Computed values

SevenNet-0 (machine-learned potential) predicts that monoclinic Ag3ZrF7 [Cm] has a B0 of 22 GPa.

PET-OMAD-S (machine-learned potential) predicts that triclinic KYIn2I5Cl [P1] has a Hill-averaged shear modulus GH of 2.88 GPa, a modulus of elasticity (Hill average) of 7.96 GPa, a largest normal-mode wavenumber at the simulation cell's Brillouin-zone center of 239.9 cm⁻¹, a formation energy referenced to the R3 phases of KYIn2Cl6 and KYIn2I6 of 0.402 meV atom⁻¹, a Poisson's ratio νH in the Hill approximation of 0.385 and a vL (polycrystal) of 1.945 km/s.

PET-OMAD-S (machine-learned potential) predicts that rock-salt indium nitride [Fm-3m] (-2.4% equibiaxial strain in (110)) has a strain energy of 16.85 meV atom⁻¹ and an average in-plane normal stress (+ tensile, − compressive) of -9.128 GPa.

hybrid DFT (HSE06) gives tetragonal ordered Mg0.5Zn0.5O [P-4m2] (uniaxially strained by +2% along [001], zero transverse strain) a computed minimum direct energy gap of 3.595 eV. As measured, Mg0.5Zn0.5O (alloy, P63mc) has a band gap of 4.5 eV (film).

SevenNet-l3i5 (machine-learned potential) predicts that rhombohedral Sr2RhGa [R3m] has a C44 of 2.53 GPa, a Poisson's ratio νH in the Hill approximation of 0.362, a vL (polycrystal) of 2.456 km/s, a speed of sound (shear waves, polycrystal) of 1.141 km/s and a θD from the mean sound velocity of 117.8 K.

PBE0 gives orthorhombic Pb2CdSSe2 [Imm2] a computed electronic band gap of 1.49 eV.

r2SCAN+D3(BJ) predicts that monoclinic AsPTe3 [Cm] has a computed electronic band gap of 0.28 eV.

hybrid DFT (HSE06) predicts that ZrWVN2 [Cc] has a DOS within ~0.2 eV of EF of 0.348 states/eV per atom.

r2SCAN+D3(BJ) predicts that trigonal AlGa3O4F4 [P3m1] has a volume per atom of 11.2 A^3/atom.

DFT (r2SCAN) gives orthorhombic AgGaSeTe [I212121] a calculated density of 5.765 g/cm3, a mean nearest-neighbour distance of 2.550 angstrom, a unit cell dimension a of 6.095 angstrom, a lattice constant b of 6.302 angstrom, a c-axis lattice parameter of 11.52 angstrom and a mean Ga-site bond distance (CN = 4) of 2.532 angstrom.

optB88-vdW predicts that hexagonal MoGeSi [P-62m] has a DOS within ~0.2 eV of EF of 0.668 states/eV per atom.

DFT (r2SCAN) gives hexagonal SrCu3Zn2 [P6/mmm] an enthalpy of formation of -0.14 eV atom⁻¹.